## tetragonal Cd2Pd5Mg [No. 139]
r²SCAN results
lattice constant a: 4.274 Å
lattice constant c: 14.07 Å
density: 10.09 g/cm³
mean distance to the nearest neighbour: 2.753 Å

## Li2MgSiS4 [I-4], +1% biaxial strain in the (001) plane
HSE06 results
lattice constant a: 5.641 Å
lattice constant c: 10.23 Å
density: 1.984 g/cm³
mean distance to the nearest neighbour: 2.253 Å
shortest distance from Si to its first shell of neighbours: 2.129 Å
longest distance from Si to its first shell of neighbours: 2.129 Å

## trigonal Pt5SSe8Te [No. 156]
r2SCAN+D3(BJ) results
lattice constant a: 3.745 Å
lattice constant c: 26.00 Å
density: 9.292 g/cm³
mean distance to the nearest neighbour: 2.517 Å
shortest distance from Pt to its first shell of neighbours: 2.448 Å
longest distance from Pt to its first shell of neighbours: 2.620 Å

## Ti5MoCo4 [P4/mmm], +0.75% biaxial strain in the (001) plane
r²SCAN results
lattice constant a: 3.054 Å
lattice constant c: 14.59 Å
density: 6.969 g/cm³
mean distance to the nearest neighbour: 2.587 Å
shortest distance from Ti to its first shell of neighbours: 2.543 Å
longest distance from Ti to its first shell of neighbours: 3.111 Å

## Co4NiVS8 [R3m]
r²SCAN results
lattice constant a: 6.795 Å
lattice constant c: 15.80 Å
density: 4.745 g/cm³
mean distance to the nearest neighbour: 2.196 Å
shortest distance from Ni to its first shell of neighbours: 2.111 Å
longest distance from Ni to its first shell of neighbours: 2.151 Å

## monoclinic PtIr3Nb4 [No. 10], at 2.5 GPa
r²SCAN results
lattice constant a: 4.839 Å
lattice constant b: 2.836 Å
lattice constant c: 9.370 Å
density: 15.04 g/cm³
mean distance to the nearest neighbour: 2.784 Å
shortest distance from Pt to its first shell of neighbours: 2.805 Å

## RhCo4Ga5 [P4/mmm], -1% uniaxial strain along [001]
PBEsol results
lattice constant a: 2.899 Å
lattice constant c: 14.09 Å
density: 9.643 g/cm³
mean distance to the nearest neighbour: 2.474 Å
shortest distance from Ga to its first shell of neighbours: 2.459 Å
longest distance from Ga to its first shell of neighbours: 3.099 Å

## monoclinic ZnTa2O6 (zinc tantalate) [No. 5], +2.4% biaxial strain in the (001) plane
r²SCAN results
lattice constant a: 10.19 Å
lattice constant b: 3.942 Å
lattice constant c: 6.212 Å
density: 7.551 g/cm³
mean distance to the nearest neighbour: 1.894 Å
shortest distance from O to its first shell of neighbours: 1.802 Å

## tetragonal Pt4Co [No. 139], +0.8% biaxial strain in the (001) plane
PBEsol results
lattice constant a: 2.743 Å
lattice constant c: 18.98 Å
density: 19.53 g/cm³
mean distance to the nearest neighbour: 2.656 Å
shortest distance from Co to its first shell of neighbours: 2.599 Å
longest distance from Co to its first shell of neighbours: 2.743 Å

## triclinic C14H14N4O6 [No. 2]
r2SCAN+D3(BJ) results
lattice constant a: 3.638 Å
lattice constant b: 7.403 Å
lattice constant c: 12.35 Å
density: 1.685 g/cm³
mean distance to the nearest neighbour: 1.135 Å
expt.: a = 3.671, b = 7.603, c = 12.478 Å (single crystal, 100 K, single-crystal X-ray diffraction, on the paper's own axes)

## PbHfSiO5 [C2/c]
r²SCAN results
lattice constant a: 6.924 Å
lattice constant b: 9.203 Å
lattice constant c: 7.493 Å
density: 7.556 g/cm³
mean distance to the nearest neighbour: 1.816 Å
β of the conventional cell: 114.6 °

## LaCoNb2O7Br [P4/mmm], -1.5% biaxial strain in the (001) plane
r²SCAN results
lattice constant a: 3.829 Å
lattice constant c: 11.99 Å
density: 5.437 g/cm³
mean distance to the nearest neighbour: 2.051 Å
shortest distance from Br to its first shell of neighbours: 2.708 Å
longest distance from Br to its first shell of neighbours: 2.708 Å